Rb3Cu8S6 (C2/m, no. 12) by DFT (r2SCAN) → S p contribution to the DOS at the Fermi level 50 %
CsMnI3 (P63/mmc) by r²SCAN+rVV10 → mean atomic volume 39.1 Å^3/atom; vs measured: volume 40.42 Å³/atom (diffraction)
MoReO6 (Fm-3m, no. 225) by DFT (PBE) → mean atomic volume 13.7 Å^3/atom
LaEu2F7 (Imm2, no. 44) by DFT (r2SCAN) (remark: the magnetic order is undecided) → maximum local moment m_max 6.78 Bohr magnetons, spontaneous magnetization 1.11 T, energy of the lowest non-ferromagnetic order relative to the ferromagnetic state 0.0 meV per magnetic atom
LuCuSe2 (P3m1, no. 156) by r²SCAN+rVV10 → mean atomic volume 22.0 Å^3/atom
GdAl2 (P6/mmm, no. 191) by DFT (PBE) → magnetic moment per atom 0.00 μB per atom; vs measured: GdAl2 (phase not stated): saturation moment per atom 2.37 μB (4.2 K)
BaPt2Ge2 (I4/mmm, no. 139) by DFT (r2SCAN) → formation energy per atom -0.77 eV per atom
Tl3O3F (Pm) by r²SCAN+rVV10 → mean atomic volume 18.4 Å^3/atom
NpRhIn5 (P4/mmm, no. 123) by DFT (r2SCAN) → mean atomic volume 23.2 Å^3/atom
KLa2CuS6 (C2/c) by r²SCAN+rVV10 → formation energy per atom -1.60 eV per atom
Sr2ScOsO6 (P2_1/c, no. 14) by DFT (r2SCAN) → energy cost of O2 loss 4.98 eV per molecule, relative mass loss Δm/m0 for the first O2 release step 7.9 %
scheelite-type KLaMo2O8 (I-4, no. 82) by DFT (r2SCAN) → bulk modulus B0 73 GPa
Na2HgSnS4 (Pc, no. 7) by a learned potential, harmonic, on a structure that the potential relaxed and DFT didn't → lowest Γ-point optical phonon frequency from a machine-learned potential (negative if imaginary) 32 1/cm, ω_max(Γ) (MLIP, no LO-TO splitting) 378 1/cm, lowest phonon frequency at cell-doubling wavevectors from a machine-learning potential (negative if imaginary) -6 1/cm, maximum phonon frequency (machine-learning potential) 390 1/cm
Ce3Si2B12 (Cmmm, no. 65), compare: elements by RPBE → volume calculated with the RPBE functional 11.85 Å^3/atom, RPBE formation energy -0.532 eV per atom, highest RPBE on-site magnetic moment 0.68 Bohr magnetons
Ta2V3Cu (P63/mmc) by DFT (r2SCAN) → mean atomic volume 14.6 Å^3/atom
Cs2MgHgF6 (R-3m) by HSEsol → magnetic moment per atom 0.00 μB per atom